[SevenNet-0+D3(BJ) (machine-learned potential)] monoclinic In2Ga2S3Se (space group Cm), +3% biaxial strain in the (100) plane: strain energy per atom = 13.17 meV/atom, average in-plane stress (tensile positive) = 2.675 GPa
[PET-OMat-S (machine-learned potential)] orthorhombic Al4P3Sb (space group Amm2), +1% uniaxial strain along [100]: strain energy per atom = 0.672 meV/atom, σ_uniaxial (tensile > 0) = 0.969 GPa
[GGA-PBEsol] orthorhombic Hg4S2SeTe (space group Amm2), on the lattice of Cd4S2SeTe (remark: without LO-TO splitting): highest optical phonon frequency at Γ = 259 cm-1
[r²SCAN] tetragonal CdGeBi2 (space group I-42d) (remark: without LO-TO splitting): highest optical phonon frequency at Γ = 186 cm-1
[PBEsol+D3] trigonal Cd2PbS2Te (space group P3m1): harmonic mean of the directional hole effective masses = 0.314 mₑ
[HSE] Hf3S2SeTe3 (space group R3) (remark: doubtful): calculated minimum vertical band gap = 1.243 eV
[r²SCAN] wurtz-stannite Ag2CdSiS4, +2.4% biaxial strain in the (010) plane: lattice parameter along the a axis = 7.832 Å, unit-cell edge length b = 6.842 Å, unit cell dimension c = 6.765 Å, ρ = 4.439 g/cm³, average nearest-neighbour interatomic distance = 2.289 Å, minimum first-shell coordination distance d_min of Si = 2.134 Å; vs measured: Ag2CdSiS4 (Pmn21): a = 7.957 Å (single crystal, 294 K, single-crystal X-ray diffraction, on the paper's own axes)
[AM05] rhombohedral In2Al3As3P2 (space group R3m), +1% biaxial strain in the (0001) plane: calculated bandgap energy = 1.2 eV
[r²SCAN] tetragonal MoNi2Al (space group P4/mmm): electronic density of states near the Fermi level (within about 0.2 eV) = 0.827 states/eV per atom, Drude plasma energy ħω_p averaged over directions = 5.766 eV, bare in-plane plasma frequency ω_p,ab = 6.234 eV, intraband plasma energy for polarisation parallel to the c axis = 4.692 eV, ⟨ρλ⟩ (orientational average) = 6.930 10⁻¹⁶ Ω m², basal-plane resistivity scaling figure of merit (ρ_0λ) = 5.900 10⁻¹⁶ Ω m²
[GGA-PBEsol] trigonal Al6P3AsSb2 (space group P3m1), -0.5% uniaxial strain along [0001]: volume = 24 Å3/atom
[DFT-LDA] rhombohedral RbTlSe (space group R3m): calculated minimum vertical band gap = 1.635 eV
[GGA-PBEsol] tetragonal Ca4IrRhAg2N2 (space group I4/mmm): isotropic aggregate V_P = 4.837 km/s, transverse sound velocity v_t of the polycrystalline aggregate = 2.692 km/s, Debye temperature Θ_D from the average sound velocity = 336.2 K
[HSE] triclinic Ag2GaBSSe3 (space group P1), +1% biaxial strain in the (001) plane: calculated minimum vertical band gap = 2.171 eV
[MACE-MPA-0 (machine-learned potential)] orthorhombic NaLi2S9 (space group Imm2) (remark: doubtful: it relaxed to a cell whose proportions differ from the given one's by over 8%): lowest Γ-point phonon frequency excluding acoustic modes (imaginary reported as negative) = -39.46 cm-1
[HSE] cubic Ba2SrSeO6 (space group Fm-3m): calculated bandgap energy = 4.7 eV
[HISS] tetragonal Cs2MgH4 (space group I4/mmm), +1.2% biaxial strain in the (100) plane: calculated bandgap energy = 4.4 eV